ordered Sc0.8Al0.2N (I4/mmm), -2% uniaxial deformation along [100]
functional: DFT (PBE)
mean atomic volume: 10.8 Å^3/atom

ordered Sc0.5Al0.5N (P4/mmm), +3% (100) biaxial strain
functional: r2SCAN meta-GGA
mean atomic volume: 10.5 Å^3/atom

SiGe (Imm2)
functional: DFT (PBE)
mean atomic volume: 21.9 Å^3/atom

PdTe2 (P-3m1)
functional: TPSS
mean atomic volume: 25.0 Å^3/atom
measured: volume = 23.90 Å³/atom (113 K, diffraction)

YSc4N5 (yttrium scandium nitride) (I4/m), +2% (110) biaxial strain
functional: PET-MAD-S 1.6 (machine-learned potential)
mean atomic volume: 12.4 Å^3/atom

α-Sn (Fd-3m), +1.6% uniaxial strain along [001]
functional: DFT (PBE)
mean atomic volume: 37.1 Å^3/atom
measured: unstrained Sn (Fd-3m): volume = 34.19 Å³/atom (diffraction)

hcp Cu (P63/mmc)
functional: r2SCAN meta-GGA
mean atomic volume: 11.5 Å^3/atom
measured: Cu (Fm-3m): volume = 11.50 Å³/atom (diffraction)

CsCu2Br3 (cesium copper bromide) (Cmcm)
functional: r2SCAN meta-GGA
mean atomic volume: 29.4 Å^3/atom
measured: volume = 29.52 Å³/atom (diffraction)

ordered AgAlSe0.5S1.5 (C2)
functional: DFT (PBEsol)
mean atomic volume: 21.5 Å^3/atom

BaAg2O2 (barium silver oxide) (I41/amd), -0.5% (110) biaxial strain
functional: PET-OMat-S (machine-learned potential)
mean atomic volume: 19.2 Å^3/atom

LiVF3 (lithium vanadium fluoride) (R-3), +0.5% (0001) biaxial strain
functional: DFT (PBEsol)
mean atomic volume: 10.2 Å^3/atom

CsZnF3 (cesium zinc fluoride) (Pm-3m)
functional: SCAN
mean atomic volume: 14.9 Å^3/atom

wurtzite GeC (P63mc), at 1.5 GPa
functional: r2SCAN+D3(BJ)
mean atomic volume: 11.8 Å^3/atom

Ge2InSb3Te4Se4 (Cm)
functional: DFT (PBEsol)
mean atomic volume: 28.1 Å^3/atom

intermetallic Sr2ZnBi2 (Ibam)
functional: DFT (PBE)
mean atomic volume: 34.4 Å^3/atom

Ti4CN (I-4m2), -2% uniaxial deformation along [100]
functional: GFN1-xTB (tight binding)
mean atomic volume: 12.4 Å^3/atom

Sr2ZnMoO6 (strontium zinc molybdenum oxide) (I4/m)
functional: DFT (PBEsol)
mean atomic volume: 12.3 Å^3/atom
measured: volume = 12.46 Å³/atom (diffraction)

Ga2Al2BP5 (R3m)
functional: PET-OMat-S+D3(BJ) (machine-learned potential)
mean atomic volume: 18.4 Å^3/atom

Sn5S2SeTe2 (I4mm)
functional: optB88-vdW
mean atomic volume: 30.9 Å^3/atom

ordered Ge0.375Si0.625 (P3m1), -1.5% (0001) biaxial strain
functional: PET-MAD-S 1.6 (machine-learned potential)
mean atomic volume: 20.6 Å^3/atom

Cs2AuAlCl6 (cesium gold aluminum chloride) (Pmn21), P = 4 GPa
functional: SevenNet-l3i5+D3(BJ) (machine-learned potential)
mean atomic volume: 24.6 Å^3/atom

Sn2Si4CGe5 (Cm), P = 4 GPa
functional: GFN1-xTB (tight binding)
remark: doubtful: the cells may differ in a second way, such as a distortion that only some of them made, so their differences needn't come from the stated change
mean atomic volume: 20.5 Å^3/atom

ordered SrHf0.5Ti0.5O3 (Pmm2), +3% (010) biaxial strain
functional: r2SCAN meta-GGA
mean atomic volume: 13.6 Å^3/atom

Pb6Se3TeS2 (P2)
functional: DFT (PBEsol)
mean atomic volume: 28.4 Å^3/atom